Sc4Mg (I4/mmm) by r²SCAN+rVV10 => formation energy from the elements 0.0 eV/atom
ordered CeSb₀.₈As₀.₂ (No. 139) by r²SCAN+rVV10 => theoretical energy band gap 0.0 eV
In3VO7 (P21/c) by r²SCAN+U => mass per unit volume 6.02 g/cm³, E_hull (compound itself excluded from the hull) 102 meV/atom
CeRuRh(100) (No. 74) by DFT-r2SCAN => surface energy 1.5 J/m²
La₂Ni₄ZnSi₃ (No. 99) by DFT-r2SCAN (remark: the magnetic order is undecided) => max. atomic moment 0.37 μB, saturation magnetization 0.06 T, unsigned degree of spin polarisation at E_F 14 %, energy gain of the FM state over the most stable alternative spin configuration 0.0 meV per magnetic atom
PdSi₇O₁₆ (No. 5) by r²SCAN0 => theoretical smallest direct band-gap energy E_g,dir 2.84 eV, mass per unit volume 2.58 g/cm³, E_hull (compound itself excluded from the hull) 189 meV/atom
PbZn15Ta8N24 (P1) by r²SCANh => volume per atom 13 Å³ per atom
Lu₂Sn₂O₇ (No. 227) by PBEsol, at the ground state's structure => estimated depth of the Ce³⁺ 5d level below the conduction band edge -0.72 eV
UZr₂N₃ (No. 62) by DFT-r2SCAN => max. atomic moment 1.10 μB, saturation magnetization 0.00 T, unsigned degree of spin polarisation at E_F 0.00 %, energy gain of the FM state over the most stable alternative spin configuration -19 meV per magnetic atom
RbPdCd3 (Imma) by r²SCAN+rVV10, harmonic => lowest Γ-point optical phonon frequency (r2SCAN, negative if imaginary) -13 1/cm, ω_max(Γ) (r2SCAN, no LO-TO splitting) 221 1/cm, lowest wavenumber of the cell-doubling phonons calculated with r2SCAN (negative if imaginary) 11 1/cm, largest imaginary phonon frequency (r2SCAN, given as negative, 0 if none) -13 1/cm, upper limit of the r2SCAN phonon spectrum 233 1/cm
TaW₇ (No. 229) by DFT-r2SCAN => volume per atom 16 Å³ per atom
lime (CaO) by DD-RSH-CAM => theoretical band gap energy E_g from DD-RSH-CAM 7.06 eV; vs measured: band gap = 7.0 eV